When dicalcium silicate (P4̄2m) is calculated with r²SCAN, the r2SCAN electronic dielectric constant is 2.65.

When half-Heusler lithium zinc phosphide is calculated with r²SCAN, the r2SCAN electronic dielectric constant is 8.77.

We ran r²SCAN on MgHfSe₃ (R3̄) and found that its r2SCAN electronic dielectric constant is 8.11.

We ran r²SCAN on LiSiBO₄ (Pc) and found that its r2SCAN electronic dielectric constant is 2.60.

When LuThO3F (R-3m) is calculated with r²SCAN, the r2SCAN electronic dielectric constant is 3.90.

When germanium nitride (Cmmm) is calculated with r²SCAN, the r2SCAN electronic dielectric constant is 6.40.

We ran r²SCAN on aluminium phosphate (Fmmm) and found that its r2SCAN electronic dielectric constant is 2.00. Experiment gives AlPO4 (P3221) an electronic permittivity of 2.35 (along c, optical value quoted from Weber's handbook).

When KTlBr₄ (P2₁2₁2₁) is calculated with r²SCAN, the r2SCAN electronic dielectric constant is 3.92.

We ran r²SCAN on GaAlO₃ (R3c) and found that its r2SCAN electronic dielectric constant is 3.52.

When calcium selenate (I4₁/a) is calculated with r²SCAN, the r2SCAN electronic dielectric constant is 3.11.

We ran r²SCAN on bismuth oxyfluoride (I4₁md) and found that its r2SCAN electronic dielectric constant is 4.18.

When magnesium sulfide (P6₃/m) is calculated with r²SCAN, the r2SCAN electronic dielectric constant is 3.70. Experimentally, MgS (rock-salt, Fm-3m) has an electronic permittivity of 5.11.